Simulation summary

Task: estimate the r²SCAN+U result for NaSrTiRuO₆ in P-1.
Answer: magnetic moment 0.00 μB/atom

Task: estimate the r²SCAN+D4 result for bismuth oxyselenide in C2/m.
Answer: formation energy -1.00 eV/atom
When Bi2O2Se (I4/mmm) is measured, the formation enthalpy is -437.7 kJ/mol (298 K, temperature dependence of measured decomposition pressure).

Q: What does HSE06 give for Cs2PdBr4 in P4/mmm?
A: The theoretical least direct gap is 2.78 eV.

Q: What does PET-MAD corrected by r²SCAN give for cubic perovskite KPaO₃ (temperature: 1200)?
A: The mean linear thermal expansion from 300 K to 1200 K in dynamics under a potential corrected by DFT is 6.0 10⁻⁶/K, the largest less least expansion among the cell's axes, from 300 K to 1200 K, in dynamics under a potential corrected by DFT is 0.0 10⁻⁶/K and the size of the mean linear thermal expansion from 300 to 1200 K is 6.0 10⁻⁶/K.

Q: What does PBEsol give for the Zr-Ir-Pt-Cu compound ZrIrPtCu in Pmmm?
A: The logarithmic mean energy of the phonons that couple is 14.8 meV and the product of λ and the phonons' mean square energy is 33 meV².

Task: estimate the r²SCAN result for Fe₃O₃(BO₃) in P6₃/m.
Answer: largest atomic moment 3.64 μB, magnetisation 0.00 T and lead of parallel spins over the best other order -328 meV per magnetic atom

Task: estimate the r²SCAN+rVV10 result for AgBeBO₃ in P2₁.
Answer: density 4.70 g/cm³, energy above competing phases 126 meV/atom and cohesive energy 5.67 eV/atom

Task: estimate the r²SCAN result for the Tb-Ga compound TbGa₂ in P6/mmm.
Answer: shear modulus 64.1 GPa and Young's modulus 153 GPa